First-principles data

- KNaMg2P2 (space group No. 99), neutral potassium-on-sodium antisite defect (K_{Na}), 24 atoms per supercell: DFT (PBEsol) computed maximum gap around the Fermi energy 1.495 eV, computed ε(lowest unoccupied) − ε(highest occupied) 1.495 eV
- (0 0 1) Ag4TeO5 surface (space group No. 87), 3.9 Å thin film: r²SCAN+SOC (remark: doubtful: it includes the strain energy of another functional's geometry) surface energy per unit area 0.65 J m⁻²
- Mg5Sc3 (space group Cmmm): DFT (PBEsol) density of states within about 0.4 eV of the Fermi energy 0.886 states/eV per atom
- (1 0 1) MgZrAg surface (space group No. 129), 12.6 Å thin film: r2SCAN meta-GGA density of states within about 0.2 eV of the Fermi energy 0.547 states/eV per atom
- Au7Ag3 (space group No. 2), neutral missing gold atom (V_{Au}) (site 2 of 4), Ag-rich limit, 30-atom supercell: PET-OMat-S (machine-learned potential) formation energy E_f 0.58 eV
- Cs2CdAsH (space group No. 11): HSE06 hybrid DFT min. internuclear distance 1.894 Å
- chromium nitride (CrN) (space group No. 87): SevenNet-l3i5 (machine-learned potential) V/N 12.3 Å³ per atom [experiment: CrN (Fm-3m): volume = 8.92 Å³/atom (diffraction)]
- silver tricyanomethanide (AgC4N3) (space group No. 46): HSE06+D3 V/N 16.1 Å³ per atom
- lead dioxide (PbO2) (space group No. 12), (1 0 0)-oriented surface, 7.8 Å thin film: r2SCAN meta-GGA surface energy per unit area 0.75 J m⁻²
- HfCo2Ga (space group Fm-3m): HSE06 hybrid DFT density of states within about 0.4 eV of the Fermi energy 0.620 states/eV per atom, spin polarization near EF -30.63 %, largest atomic spin magnetic moment 1.326 Bohr magnetons
- Sr2CuZn7 (space group No. 21): r²SCAN+rVV10 density of states within about 0.4 eV of the Fermi energy 0.477 states/eV per atom
- (1 0 0) NiCu2Al surface (space group No. 139), 5.3 Å thin film: HSE06 hybrid DFT (remark: doubtful: it includes the strain energy of another functional's geometry) surface energy per unit area 1.77 J m⁻²
- ZnNbF6 (space group No. 149), neutral niobium self-interstitial (Nb_{i}), 24-atom cell, chemical potentials of the pure elements: MACE-MPA-0 (machine-learned potential) formation energy E_f 2.23 eV
- MgTaRh2 (space group No. 123): MACE-MPA-0 (machine-learned potential) second-order elastic constant C44 68.31 GPa, isotropic Poisson ratio (VRH) 0.317, isotropic aggregate VP 4.373 km s⁻¹, shear sound speed (polycrystalline) 2.264 km s⁻¹, elastic Debye temperature θD 299.7 K
- Pd3Cu3Ga2 (space group No. 47), neutral missing copper atom (V_{Cu}) (next to 4 Cu, 4 Ga and 4 Pd), 32 atoms per supercell: r2SCAN meta-GGA average nearest-neighbor outward relaxation at the defect site -0.018 Å, largest displacement of a host atom 0.054 Å
- Ca2YAu2AgIn3 (space group Amm2), (010) surface, 6.8 Å film: DFT (PBEsol) density of states within about 0.2 eV of the Fermi energy 0.793 states/eV per atom
- VAl5, (10-10) slab, ~13 Å thick ({11-20} of the parent hexagonal lattice), outermost Al replaced by In: PBEsol+DMFT largest lasting magnetic moment of any d shell in the paramagnetic regime 2.958 Bohr magnetons, largest unscreened (instantaneous) d-shell local moment 3.281 Bohr magnetons
- Ca6HfO8 (space group Fm-3m): r2SCAN meta-GGA computed VBM–CBM gap 4.73 eV
- MgPb2Sn2Se5 (space group No. 44): r2SCAN meta-GGA V/N 27.0 Å³ per atom
- TiSnPt2S8 (space group No. 10), neutral tin-on-sulfur antisite defect (Sn_{S}) (site 4 of 4), 24 atoms per supercell: r²SCAN+rVV10 (remark: doubtful: the moment doesn't fit the electron count, so bands are partly filled on this k-mesh) total spin magnetic moment of the cell 0.741 Bohr magnetons, largest atomic spin magnetic moment 0.364 Bohr magnetons
- MnNi2S6 (space group No. 12), 2D slab, 1L: r²SCAN+rVV10 largest atomic spin magnetic moment 3.033 Bohr magnetons
- (10-11) ThCd2 surface (space group No. 191), 15.9 Å thin film: DFT (PBEsol) surface energy per unit area 1.06 J m⁻²
- BaSrNCl (space group No. 160), neutral missing strontium atom (V_{Sr}), 28 atoms per supercell: HSE06 hybrid DFT computed maximum gap around the Fermi energy 1.389 eV, computed ε(lowest unoccupied) − ε(highest occupied) 0.676 eV, total spin magnetic moment of the cell 2 Bohr magnetons, largest atomic spin magnetic moment 0.636 Bohr magnetons
- (1 1 0) Zr4RuRh surface (space group No. 123), 9.3 Å thin film: DFT-LDA workfunction 4.09 eV